| Formula | Space group | Theory | Remark | ΔEf [eV per atom] | experiment |
|---|---|---|---|---|---|
| hexagonal lutetium gold silicide LuAuSi | #187 | r2SCAN | - | -0.83 | - |
| trigonal GaIn2NSb2 | #156 | r2SCAN | - | 0.11 | - |
| Ge3S2I2 | C2/m | rVV10 | - | -0.51 | - |
| hexagonal AlC2Hf4Te | #187 | PET-OMat-S (machine-learned potential) | - | -0.77 | - |
| monoclinic calcium lanthanum nitride Ca5LaN4 | #12 | WC | doubtful: it includes the strain energy of another functional's geometry | -1.15 | - |
| monoclinic CaMg2Cu2 intermetallic | #12 | SevenNet-l3i5 (machine-learned potential) | - | -0.10 | - |
| BaTiO3 | C2221 | r2SCAN | - | -3.41 | BaTiO3 (P4mm): formation enthalpy -1660 kJ/mol (298 K, Barin's thermochemical tables) |
| tetragonal CaTaNbRu3 intermetallic | #139 | r2SCAN+SOC | - | -0.29 | - |
| Sr7Ca3 | P-1 | r2SCAN | - | 0.01 | - |
| orthorhombic Ga5N3S2Se | #25 | PBEsol | - | -0.52 | - |
| hexagonal Pd2Ag7 intermetallic | #189 | LAK | doubtful: it includes the strain energy of another functional's geometry | 0.02 | - |
| tetragonal AsBSi2 | #122 | PBEsol+D3(BJ) | doubtful: it includes the strain energy of another functional's geometry | -0.07 | - |
| rhombohedral CaSn2Bi2 intermetallic | #166 | LDA | doubtful: it includes the strain energy of another functional's geometry | -0.30 | - |
| monoclinic titanium tin selenide TiSn4Se10 | #12 | rVV10 | - | -0.43 | - |
| Ca3ZrPd4 | P4/mmm | vdW-DF3-opt1 | doubtful: it includes the strain energy of another functional's geometry | -0.71 | - |
| Cu2ZnSiTe4 | P1 | PET-OMAD-S (machine-learned potential) | - | -0.12 | - |